Calculated properties

cubic TiIn (Pm3̄m) was studied in vdW-DF-cx, where its volume equals 18.9 Å³/atom.
Within DFT-PBEsol, monoclinic AuIn₄ (C2/m) (-0.8% [010] uniaxial strain) is found to have a volume of 24.0 Å³/atom.
TiBr2 (Fm-3m) was studied in DFT-r2SCAN, where its volume equals 24.9 Å³/atom.
orthorhombic Sc₂In₃AlN₆ (Pmm2) (at 2 GPa) was studied in PET-MAD-S 1.6 (machine-learned potential), where its volume equals 11.4 Å³/atom.
Within DFT-PBEsol, rock-salt InN (Fm-3m) is found to have a volume of 12.9 Å³/atom. In experiments on InN (P63mc), the volume is 15.39 Å³/atom (diffraction).
Cd2SeTe (P3m1) was studied in DFT (LDA), where its volume equals 30.5 Å³/atom.
Within GFN1-xTB (tight binding), orthorhombic Ga₃AlPAs₃ (Amm2) (-1.6% [010] uniaxial strain) is found to have a volume of 22.8 Å³/atom.
Within PET-OMat-S (machine-learned potential), alpha-PbO₂ is found to have a volume of 14.4 Å³/atom. Experiment gives it a volume of 13.49 Å³/atom (diffraction).
Within DFT-PBE, orthorhombic Ba₂Ta₂O₇ (Imma) is found to have a volume of 15.1 Å³/atom.
Within vdW-DF-cx, orthorhombic Ti₂HfMoSi₄ (Pmm2) is found to have a volume of 15.5 Å³/atom.
Within DFT-PBEsol, orthorhombic Sc₂InAlN₄ (Pmmm) (at 20 GPa) is found to have a volume of 10.0 Å³/atom.
Within SevenNet-l3i5 (machine-learned potential), orthorhombic Sr₂ZrTiO₆ (Pmm2) is found to have a volume of 13.8 Å³/atom.
Within PBE+D3(BJ), cubic LuBiAl₂O₆ (Fm3̄m) (at 3 GPa) is found to have a volume of 10.0 Å³/atom.
tetragonal Nb₂RuFe (P4/mmm) was studied in DFT-PBE, where its volume equals 15.3 Å³/atom.
Within SevenNet-0 (machine-learned potential), monoclinic TiV₃O₈ (P2/m) is found to have a volume of 10.4 Å³/atom.
orthorhombic ZrGe₃O₈ (C222) (under biaxial strain of -1% in the (100) plane) was studied in rigid-ion Morse (force field), where its volume equals 11.1 Å³/atom.
orthorhombic FeGe₂ (Fmmm) (under biaxial strain of +1% in the (110) plane) was studied in CHGNet 0.3.0 (machine-learned potential), where its volume equals 14.5 Å³/atom.
Within PET-MAD-S 1.6 (machine-learned potential), MgZnSe2 (P3m1) (-1.6% biaxial strain in the (0001) plane) is found to have a volume of 24.0 Å³/atom.
tetragonal SrAl₂PbO₆ (P4/mmm) (at 2 GPa) was studied in DFT-r2SCAN, where its volume equals 10.6 Å³/atom.
cubic Fe₃Si (Pm3̄m) was studied in DFT-PBEsol, where its volume equals 11.0 Å³/atom. Measurements on Fe3Si (Fm-3m) find a volume of 11.24 Å³/atom (diffraction).
Within DFT-PBEsol, tetragonal Sc₆AlB₂Sb (P4/mmm) is found to have a volume of 19.3 Å³/atom.
Within DFT-PBE, hexagonal La₂Ru₆SiGe₃ (P6̄m2) (under biaxial strain of -3.6% in the (0001) plane) is found to have a volume of 17.0 Å³/atom.
Within SevenNet-l3i5 (machine-learned potential), orthorhombic Sc₂ZrAs₂S₂ (Pmmm) is found to have a volume of 21.6 Å³/atom.
Within PBE+D3, wurtzite-derived ZnSiN₂ is found to have a volume of 10.4 Å³/atom.
wurtzite InP (P6₃mc) was studied in GFN1-xTB (tight binding), where its volume equals 26.7 Å³/atom. Experiment gives InP (F-43m) a volume of 25.03 Å³/atom (diffraction).
rock-salt HfN (Fm-3m) was studied in DFT-r2SCAN, where its volume equals 11.5 Å³/atom. Measurements on HfN (Fm-3m) find a volume of 11.53 Å³/atom (diffraction).
Within MACE-MPA-0 (machine-learned potential), rhombohedral InGaAl₂O₆ (R3) (under biaxial strain of +1.2% in the (0001) plane) is found to have a volume of 10.2 Å³/atom.
Within DFT-r2SCAN, Pb2ZnTe3 (P-3m1) is found to have a volume of 30.8 Å³/atom.
Ca2TiSiO6 (P4/mmm) (P4/mmm order with 33% unlike pairs) was studied in rigid-ion Morse (force field), where its volume equals 10.5 Å³/atom. Experiment gives Ca2TiSiO6 (Fm-3m) a volume of 10.17 Å³/atom (diffraction).
Within MACE-MPA-0 (machine-learned potential), monoclinic CoRh (C2/m) is found to have a volume of 12.9 Å³/atom.
Within DFT-PBEsol, rhombohedral W₄Mo (R3̄m) (under biaxial strain of +2% in the (0001) plane) is found to have a volume of 16.0 Å³/atom.
rhombohedral CdHgSeTe (R3m) (+1% [0001] uniaxial strain) was studied in PET-OMAD-S (machine-learned potential), where its volume equals 31.6 Å³/atom.